[GGA-PBEsol] Pb₃HgSTe₃ (R3m) (remark: without LO-TO splitting): ω_max(Γ) = 180 cm^-1
[MACE-MPA-0 (machine-learned potential)] RbAuS (P6̄m2) (remark: without LO-TO splitting): ω_max(Γ) = 94 cm^-1
[PET-OMAD-S (machine-learned potential)] CaF2 (Fm-3m) (remark: without LO-TO splitting): ω_max(Γ) = 317 cm^-1; vs measured: highest zone-centre phonon 320 cm⁻¹ (fluorite, Raman spectroscopy)
[r²SCAN] CdZn₄Se₂Te₃ (R3m), +2% uniaxial strain along [1-100] (remark: without LO-TO splitting): ω_max(Γ) = 223 cm^-1
[HSE] Sr₆HfO₈ (Fm3̄m) (remark: without LO-TO splitting): ω_max(Γ) = 589 cm^-1
[GGA-PBEsol] TaFe₂In (Fm3̄m) (remark: without LO-TO splitting): ω_max(Γ) = 267 cm^-1
[r²SCAN] corundum divanadium trioxide, -1% biaxial strain in the (10-10) plane (remark: doubtful; without LO-TO splitting): ω_max(Γ) = 569 cm^-1
[r²SCAN] HgAlSe (P6̄m2) (remark: without LO-TO splitting): ω_max(Γ) = 393 cm^-1
[r²SCAN] LiZn₂GaO₄ (I4̄2m) (remark: without LO-TO splitting): ω_max(Γ) = 651 cm^-1
[HSE] MgYZn₂Ga (I4̄m2) (remark: without LO-TO splitting): ω_max(Γ) = 268 cm^-1
[r²SCAN] Ba₂TiMnO₆ (Fm3̄m), on the lattice of Ba2ZrMnO6 (remark: without LO-TO splitting): ω_max(Γ) = 628 cm^-1
[MACE-MPA-0 (machine-learned potential)] Ag3NiAl4 (P4/mmm) (remark: without LO-TO splitting): ω_max(Γ) = 308 cm^-1
[PET-OMAD-S (machine-learned potential)] Rb₂AgInF₆ (Fm3̄m) (remark: without LO-TO splitting): ω_max(Γ) = 488 cm^-1
[GGA-PBEsol] Hf₃TiSn₂ (Fmm2) (remark: without LO-TO splitting): ω_max(Γ) = 274 cm^-1
[GGA-PBEsol] CsTlLi2Sn2S4 (Cm) (remark: without LO-TO splitting): ω_max(Γ) = 445 cm^-1
[r²SCAN] CdZnGa₄O₈ (R3m) (remark: without LO-TO splitting): ω_max(Γ) = 776 cm^-1
[r²SCAN] ceria (CeO2) (Fm-3m), +1% biaxial strain in the (111) plane (remark: without LO-TO splitting): ω_max(Γ) = 429 cm^-1; vs measured: unstrained CeO2 (fluorite, Fm-3m): highest zone-centre phonon 465 cm⁻¹
[GGA-PBEsol] K₂CaH₃F (Immm), -1% biaxial strain in the (001) plane (remark: without LO-TO splitting): ω_max(Γ) = 1327 cm^-1
[HSE] KNaAsH (P3m1) (remark: without LO-TO splitting): ω_max(Γ) = 1987 cm^-1
[r²SCAN] CsK₃Au₂P₂ (Pm) (remark: without LO-TO splitting): ω_max(Γ) = 311 cm^-1
[GGA-PBEsol] PtS (P42/mmc), -0.8% biaxial strain in the (110) plane (remark: without LO-TO splitting): ω_max(Γ) = 480 cm^-1
[GGA-PBEsol] Rh2NiAl (P4/mmm) (remark: without LO-TO splitting): ω_max(Γ) = 328 cm^-1
[r²SCAN] TiPt2In (P4/mmm), on the lattice of ScPt2In (remark: without LO-TO splitting): ω_max(Γ) = 252 cm^-1
[MACE-MPA-0 (machine-learned potential)] SrZnSi (P6₃/mmc) (remark: without LO-TO splitting): ω_max(Γ) = 232 cm^-1
[PET-OMAD-S (machine-learned potential)] Sn₇Si₉ (R3m) (remark: without LO-TO splitting): ω_max(Γ) = 455 cm^-1
[r²SCAN] TiMn2Ga (Fm-3m) (remark: doubtful; without LO-TO splitting): ω_max(Γ) = 246 cm^-1
[PET-OMAD-S (machine-learned potential)] Zr₂VB₄ (Immm) (remark: without LO-TO splitting): ω_max(Γ) = 898 cm^-1
[SevenNet-l3i5 (machine-learned potential)] CrAl (Pm3̄m) (remark: not the ground state; without LO-TO splitting): ω_max(Γ) = 338 cm^-1
[r2SCAN+D3(BJ)] RbInSbH (P3m1) (remark: without LO-TO splitting): ω_max(Γ) = 1440 cm^-1
[HSE] CdSnBr6 (R-3) (remark: without LO-TO splitting): ω_max(Γ) = 195 cm^-1
[GGA-PBEsol] HgBe₅S₃Se₃ (P3m1) (remark: without LO-TO splitting): ω_max(Γ) = 626 cm^-1
[r²SCAN] Zn₃TeS₂ (I2₁2₁2₁), +3% biaxial strain in the (001) plane, other dimensions held (remark: without LO-TO splitting): ω_max(Γ) = 293 cm^-1